Simulation summary

BLYP gives Ga$_3$AsSb$_2$ (No. 44) (+1% [010] uniaxial strain) an E$_{strain}$ of 0.652 meV atom⁻¹ and a stress along the uniaxial loading direction (positive for tension) of 0.710 GPa.

When WSe2 (P63/mmc) is measured, the smallest direct gap is 1.62 eV (spectroscopic ellipsometry). GW (G₀W₀@PBE) predicts that 2H-WSe2 (P63/mmc) (remark: doubtful) has a calculated direct band gap of 2.008 eV.

r²SCAN predicts that B$_2$AlSb$_3$ (No. 44) has a volume per atom of 21.6 A^3/atom.

GGA-PBEsol predicts that FePtNi (No. 156) ((0001) biaxial strain, ε = +2%) has a perpendicular strain ε$_⊥$ along the (0001) normal of -1.357 %.

HSEsol predicts that Y3Sc2InN6 (P2/m) (+1.5% uniaxial strain along [100]) has a calculated direct band gap of 1.545 eV.

HSE06@PBE gives Cd$_3$Zn$_3$S$_5$Se (No. 156) a calculated VBM–CBM gap of 2.17 eV.

rev-vdW-DF2 gives TiTa (No. 221) a formation energy from the elements of 0.12 eV per atom.

GGA-PBEsol gives KTi₂CP (P4mm) (-2.25% biaxial strain in the (110) plane) a minimum optical phonon frequency ω$_{min}$ at the Γ point (imaginary modes negative) of 88.46 cm⁻¹.

GGA-PBE gives Re2S2SeTe (P3m1) a density of states within about 0.2 eV of the Fermi energy of 0.837 states/eV per atom, a highest spin magnetic moment among all atomic sites of 0.000 μ_B and a spin polarization P close to the Fermi level of 15.04 %.

SevenNet-0 (machine-learned potential) gives LiBiGe$_2$O$_6$ (No. 123) a B$_0$ of 168 GPa.

GGA-PBEsol gives ordered Zr$_{0.5}$Ti$_{0.5}$O$_2$ (No. 65) (+3% shear, axes [100] and [010]) a minimum optical phonon frequency ω$_{min}$ at the Γ point (imaginary modes negative) of -166.1 cm⁻¹.

GGA-PBEsol predicts that Hf$_2$TiNb$_2$N$_5$ (No. 160) has a volume per atom of 10.6 A^3/atom.

r2SCAN+rVV10 predicts that SrHfCO (R3m) has a calculated VBM–CBM gap of 1.21 eV.

Measurements on MnCl2 (scacchite, R-3m) find a formation enthalpy of -481.3 kJ/mol, or -1.663 eV/atom (298.15 K). LDA gives MnCl2 (P-3m1) (remark: not the ground state) a formation energy from the elements of -1.17 eV per atom.

PET-OMat-S (machine-learned potential) gives monoclinic HfWMo₂N₄ (P2/m, monoclinic) a B$_0$ of 317 GPa.

SCAN predicts that Ge$_3$SeTe$_2$ (No. 12) has a formation energy from the elements of -0.07 eV per atom.

GGA-PBE gives ordered Hf$_{0.5}$Ti$_{0.5}$B (No. 11) a lattice constant a of 4.764 Å, a unit-cell edge length b of 3.148 Å, a lattice parameter c of 6.371 Å, a density of 8.622 g/cm^3, an average nearest-neighbor distance of 2.142 Å and a β angle of the conventional unit cell of 91.44 degrees.

PET-MAD-S 1.6+D3(BJ) (machine-learned potential) gives ScSbSeTe$_2$ (No. 8) a minimum optical phonon frequency ω$_{min}$ at the Γ point (imaginary modes negative) of 43.10 cm⁻¹.

In the lab, unstrained InGaO3 (β-Ga2O3 type, C2/m) shows a band gap of 3.3 eV (approximate). GGA-PBEsol predicts that InGaO$_3$ (No. 161) (biaxially strained by +1.6% in the (0001) plane, cell otherwise fixed) has a calculated direct band gap of 1.525 eV.

When unstrained ZnS (sphalerite, F-43m) is measured, the band gap is 3.7 eV (0 K). HSE06@PBE gives zinc-blende ZnS (F-43m) (+1.5% biaxial strain in the (110) plane) a calculated VBM–CBM gap of 3.19 eV.

As measured, unstrained GaN (F-43m) has a highest zone-centre phonon of 552 cm⁻¹. LDA predicts that rocksalt GaN (No. 225) ((001) biaxial strain, ε = -3%) (remark: without LO-TO splitting) has an ω$_{max}$(Γ) of 384 cm⁻¹.

rev-vdW-DF2 gives W2Mo2Se7Te (Pm) (-0.75% biaxial strain in the (100) plane) a lattice constant a of 6.920 Å, a unit-cell edge length b of 3.309 Å, a lattice parameter c of 11.46 Å, a density of 8.156 g/cm^3, an average nearest-neighbor distance of 2.551 Å and a minimum first-shell distance around Te of 2.709 Å.

GGA-PBE predicts that V$_5$P$_4$Br$_4$ (No. 8) ((001) biaxial strain, ε = -1%) has a longest center-to-vertex distance in the P coordination polyhedron of 2.621 Å and a perpendicular strain ε$_⊥$ along the (001) normal of 0.482 %.

TPSS predicts that Cs$_6$CuAgO$_2$ (No. 187) (biaxially strained by -1.5% in the (0001) plane, cell otherwise fixed) has a calculated VBM–CBM gap of 1.61 eV.

When BaZrO3 (cubic perovskite, Pm-3m) at ambient pressure is measured, the band gap is 5.33 eV. GGA-PBE gives cubic BaZrO3 (Pm-3m) (at 9 GPa) a calculated VBM–CBM gap of 3.24 eV.

GGA-PBEsol predicts that GeSb$_2$Se$_2$Te$_2$ (No. 44) has a volume per atom of 29.4 A^3/atom.

WC predicts that a sheet of SnSe$_2$ has an ionization potential of 6.07 eV.

SevenNet-0 (machine-learned potential) gives ordered Hf$_{0.5}$Ti$_{0.5}$O$_2$ (No. 59) (pressurized to 4 GPa) a volume per atom of 10.4 A^3/atom.

LDA predicts that In3PAs2 (C2221) has a volume per atom of 26.9 A^3/atom.

GGA-PBEsol predicts that PbAl$_2$CGe (No. 156) has a density of states within about 0.2 eV of the Fermi energy of 0.237 states/eV per atom.

GGA-PBEsol predicts that Li$_2$TiO$_3$ (No. 71) (+2.25% shear, axes [001] and [100]) has a minimum optical phonon frequency ω$_{min}$ at the Γ point (imaginary modes negative) of -176.3 cm⁻¹, a ⟨ε$_∞$⟩ of 5.447 and a polarization-averaged long-wavelength refractive index of 2.334.

r2SCAN+SOC gives a sheet of TiSeTe (remark: doubtful) an ionization potential of 5.64 eV.